Computed values

Within r2SCAN meta-GGA, tetragonal InAl2NSb2 (I-4m2) (remark: doubtful: it includes the strain energy of another functional's geometry) is found to have an E_form of -0.10 eV per atom.

Within SevenNet-l3i5 (machine-learned potential), M'-lutetium tantalate (under uniaxial strain of +1% in the [010] direction) is found to have a V/N of 12.7 A^3/atom. As measured, unstrained LuTaO4 (P2/c) has a volume of 11.92 Å³/atom (diffraction).

orthorhombic TiVO4 (Pmn21) (+1.5% biaxial strain parallel to (001)) was studied in PBE+U, where its largest local spin magnetic moment μ_spin equals 1.044 μ_B.

Within DFT (PBEsol), tetragonal Co3Ir (P4/mmm) (constrained to the Co3Cu lattice) is found to have a mean NN distance of 2.416 angstrom and an average nearest-neighbor distance at the 12-coordinate Ir site of 2.516 angstrom.

Within DFT (PBEsol), tetragonal Pb2AlTaO6 (P4/mmm) (remark: doubtful: it includes the strain energy of another functional's geometry) is found to have an E_form of -2.24 eV per atom.

rhombohedral Cd5S4Se (R3m) (-0.8% biaxial strain parallel to (10-10)) was studied in DFT (PBEsol), where its elastic strain energy equals 0.978 meV per atom and its direction-averaged in-plane stress σ_ip (positive for tension) equals -0.631 GPa.

Within DFT (PBEsol), orthorhombic MnCoNi6 (Pmm2) (under uniaxial strain of +1% in the [010] direction) is found to have a cell parameter a of 4.002 angstrom, a cell length b of 4.985 angstrom, a length of lattice vector c of 4.271 angstrom, a density ρ of 9.084 g/cm^3, a mean NN distance of 2.449 angstrom and a minimum first-shell distance around Ni of 2.434 angstrom.

rhombohedral Ni3In2PBr (R3m) was studied in DFT-LDA, where its D(E) averaged from about 0.2 eV below to about 0.2 eV above E_F equals 0.447 states/eV per atom.

Within PET-OMat-S (machine-learned potential), orthorhombic TaNbN2 (Pmm2) (remark: without LO-TO splitting) is found to have a highest Γ-point phonon frequency of 569 cm⁻¹.

trigonal TaHf2C3 (P-3m1) was studied in PET-MAD-S 1.6 (machine-learned potential), where its V/N equals 12.0 A^3/atom.

Within PET-OMat-S (machine-learned potential), monoclinic W3MoSi8 (C2/m) is found to have a lowest optical phonon frequency at Γ (imaginary shown as negative) of 136.9 cm⁻¹.

L12 FeNi3 (Pm-3m) (under uniaxial strain of +1.5% in the [001] direction) was studied in DFT (PBEsol), where its magnetic moment equals 1.19 Bohr magnetons per atom. As measured, unstrained FeNi3 (Cu3Au type, Pm-3m) has a saturation moment per atom of 1.2 μB (0 K, ordered state).

Within PBE+SOC, a sheet of AlNbAs2I2 (remark: doubtful) is found to have an E_vac − E_CBM of 5.20 eV.

NaH4N3C3O4 (P-1) (+2% uniaxial strain along [001]) was studied in PBE+D3(BJ), where its first-shell O bond distance (max.) equals 1.261 angstrom and its strain averaged over the two transverse directions equals -0.668 %.

WC-type niobium nitride (under uniaxial strain of +2% in the [1-100] direction) was studied in DFT (PBE) (remark: without LO-TO splitting), where its highest Γ-point phonon frequency equals 515 cm⁻¹.

trigonal Ag9InAuBi (P3m1) was studied in DFT (PBEsol) (remark: doubtful), where its D(E) averaged from about 0.4 eV below to about 0.4 eV above E_F equals 0.271 states/eV per atom.

Within DFT (PBE), monoclinic cadmium metastannate (CdSnO3) (C2/m) (-1% biaxial strain parallel to (010)) is found to have a V/N of 14.4 A^3/atom.

Within DFT (PBEsol), a two-dimensional structure of Hf2Se3S (uniaxial ε = -0.8% along the shortest lattice translation) is found to have a transverse in-plane strain ε_trans of 0.153 %.

NaMnAs (P4/nmm) (-1.2% biaxial strain in the (110) plane) was studied in DFT (PBE) (remark: doubtful: the gap is so narrow that the bands may be inverted), where its average electron effective mass equals 1.80 m_0.

Within GFN1-xTB (tight binding), FeSi-type cobalt monosilicide (+1.6% biaxial strain parallel to (111)) (remark: without LO-TO splitting) is found to have a highest Γ-point phonon frequency of 405 cm⁻¹. Experimentally, unstrained CoSi (B20 cubic, P213) has a highest zone-centre phonon of 423.4 cm⁻¹ (single crystal, 40 K, inelastic neutron scattering).

Within SevenNet-l3i5 (machine-learned potential), cubic cesium tin fluoride (CsSnF3) (Pm-3m) is found to have a V/N of 21.9 A^3/atom. Experimentally, CsSnF3 (P21/c) has a volume of 22.72 Å³/atom (296 K, diffraction).

Within rSCAN, Au4InAs (F-43m) (remark: doubtful: it includes the strain energy of another functional's geometry) is found to have an E_form of 0.14 eV per atom.

A two-dimensional structure of WReS3Se was studied in r2SCAN meta-GGA, where its D(E) averaged from about 0.2 eV below to about 0.2 eV above E_F equals 0.446 states/eV per atom.

CoNiSi2 (Pmn21) (+2% biaxial strain in the (001) plane) was studied in DFT (PBEsol), where its V/N equals 11.8 A^3/atom.